Computed values

Task: estimate the PBEsol+SOC result for ScRuCo2C (space group P4/mmm) (+2% biaxial strain in the (001) plane, other dimensions held).
Answer: near-Fermi-level density of states (DOS, window half-width ≈ 0.2 eV) 0.444 states/eV per atom, largest single-site spin moment (m_max) 0.569 μ_B and max. abs. orbital moment on a single atom 0.007 μ_B

Task: estimate the AM05+SOC result for cubic intermetallic IrIn2 (space group Fm-3m).
Answer: near-Fermi-level density of states (DOS, window half-width ≈ 0.2 eV) 0.502 states/eV per atom and Fermi velocity averaged over the Fermi surface 7.795 10⁵ m/s

Q: What does PET-MAD-S 1.6+D3(BJ) (machine-learned potential) give for tetragonal Cs3AuI2 (cesium gold iodide) (space group I4/mmm)?
A: The V/N is 53.2 Å3/atom.

Task: estimate the DFT-r2SCAN result for stannite-type Cu2HgSnTe4.
Answer: V/N 30.3 Å3/atom

Task: estimate the DFT-HSE06 result for Rh3Cd (space group P63/mmc) (remark: doubtful).
Answer: near-Fermi-level density of states (DOS, window half-width ≈ 0.2 eV) 0.560 states/eV per atom

Task: estimate the PBEsol+SOC result for cubic intermetallic InNbCu4 (space group F-43m) (remark: doubtful: a missing or small moment may come from starting with too little spin, or none).
Answer: magnetization M 0.00 Bohr magnetons per atom

Task: estimate the rVV10 result for tetragonal intermetallic SrAgBi (space group I41md).
Answer: near-Fermi-level density of states (DOS, window half-width ≈ 0.2 eV) 0.324 states/eV per atom

Task: estimate the DFT-r2SCAN result for orthorhombic Pb3SSe2SnTe (space group Pmm2).
Answer: V/N 30.1 Å3/atom

Q: What does DFT (LDA) give for tetragonal intermetallic Cu2PdZn4 (space group I4/mmm) (with the lattice vectors of Ir2PdZn4)?
A: The near-Fermi-level density of states (DOS, window half-width ≈ 0.2 eV) is 0.361 states/eV per atom.

Q: What does DFT (LDA) give for monoclinic K2AuCuTe2 (potassium gold copper telluride) (space group C2/m)?
A: The electron effective mass is 0.29 m₀.

Task: estimate the HISS+SOC result for monoclinic MgSc2HfN4 (magnesium scandium hafnium nitride) (space group P2/m) (+3% [100] uniaxial strain).
Answer: computed smallest direct gap 1.170 eV, E_strained − E_unstrained 12.72 meV/atom and σ_uniaxial (tensile > 0) 11.93 GPa

Task: estimate the DFT-r2SCAN result for cubic intermetallic TaMnIrAl (space group F-43m) (-0.75% [111] uniaxial strain).
Answer: V/N 14.0 Å3/atom

Q: What does WC give for trigonal Br6LiRbTe (space group P312) (with the lattice vectors of RbLiTeCl6)?
A: The computed band-gap energy is 2.46 eV.

Q: What does DFT-HSE06 give for tetragonal Cd2PbS2Te (space group I-4m2)?
A: The V/N is 32.0 Å3/atom.

Q: What does DFT-r2SCAN give for monoclinic B2MgS2Se2 (space group Cm)?
A: The mass density is 3.332 g/cm3, the average nearest-neighbor distance is 2.061 angstrom, the cell length a is 9.988 angstrom, the unit-cell edge length b is 5.352 angstrom, the unit-cell edge length c is 7.054 angstrom and the cell angle beta (conventional cell) is 134.9 deg.

Task: estimate the HSE03 result for CaHOAt (space group C2/m).
Answer: computed band-gap energy 3.16 eV

Task: estimate the DFT-PBEsol result for cubic Pb2AlTaO6 (lead aluminum tantalum oxide) (space group Fm-3m).
Answer: V/N 12.0 Å3/atom

Task: estimate the DFT-PBEsol result for CdS (space group P63mc).
Answer: lowest zone-center optical phonon frequency (negative if imaginary) 10.74 cm-1

Task: estimate the DFT-HSE06 result for trigonal Ca3Cd2Cu2As4 (calcium cadmium copper arsenide) (space group P-3m1).
Answer: computed band-gap energy 0.91 eV

Task: estimate the MACE-MPA-0 (machine-learned potential) result for monoclinic WHfVO6 (tungsten hafnium vanadium oxide) (space group P2) (remark: doubtful: it relaxed to a cell whose proportions differ from the given one's by over 8%; without LO-TO splitting).
Answer: ω_max(Γ) 943 cm-1

Q: What does DFT-HSE06 give for tetragonal intermetallic CaY4 (space group I4/m) (remark: doubtful: it includes the strain energy of another functional's geometry)?
A: The ΔE_f is 0.14 eV per atom.

Task: estimate the DFT-r2SCAN result for tetragonal Be2CdZn2Te5 (beryllium cadmium zinc telluride) (space group I-4m2) (remark: without LO-TO splitting).
Answer: ω_max(Γ) 476 cm-1

Q: What does DFT-r2SCAN give for tetragonal YScIn2N4 (yttrium scandium indium nitride) (space group P4mm) (+2% (001) biaxial strain, out-of-plane dimension fixed)?
A: The E_strained − E_unstrained is 12.10 meV/atom and the average in-plane normal stress (+ tensile, − compressive) is 7.090 GPa.

Q: What does DFT-HSE06 give for tetragonal intermetallic NbRh3Al2 (space group P4/mmm)?
A: The computed band-gap energy is 0.00 eV.

Q: What does DFT-PBEsol give for tetragonal intermetallic CaScTaCu2 (space group I-4m2) (remark: without LO-TO splitting)?
A: The ω_max(Γ) is 235 cm-1.

Task: estimate the PBEsol+D3 result for zinc-blende magnesium selenide (under biaxial strain of +0.75% in the (111) plane) (remark: without LO-TO splitting).
Answer: ω_max(Γ) 287 cm-1

Task: estimate the DFT-r2SCAN result for tetragonal Al2Se4Te (space group I4/m) (under biaxial strain of +1% in the (001) plane).
Answer: lowest zone-center optical phonon frequency (negative if imaginary) 89.27 cm-1, average lattice thermal conductivity at 300 K 4.166 W m-1 K-1, κ_L (⊥ c, 300 K) 3.456 W m-1 K-1, lattice thermal conductivity parallel to c (300 K) 5.587 W m-1 K-1 and isotropic average of the lattice thermal conductivity tensor at 300 K in the absence of isotopic disorder 4.253 W m-1 K-1

Q: What does DFT-PBEsol give for rhombohedral NaGaIn2F6 (sodium gallium indium fluoride) (space group R-3m)?
A: The ΔE_f is -2.27 eV per atom.

Task: estimate the DFT-r2SCAN result for MgZnSiO4 (space group Imma).
Answer: hole effective mass (harmonic mean over directions) 0.918 m₀

Q: What does DFT-HSE06 give for NaMoTl2F6 (space group Fm-3m) (+2% biaxial strain in the (111) plane)?
A: The V/N is 16.9 Å3/atom.
In the lab, unstrained NaMoTl2F6 (Fm-3m) shows a volume of 16.17 Å³/atom (diffraction).

Task: estimate the DFT-HSE06 result for orthorhombic Ge2Si2Sn (space group Imm2).
Answer: V/N 23.9 Å3/atom

Task: estimate the PET-MAD-S 1.6+D3(BJ) (machine-learned potential) result for rhombohedral C3H12GaN (space group R3m).
Answer: V/N 9.6 Å3/atom
As measured, it has a volume of 9.78 Å³/atom (150 K, diffraction).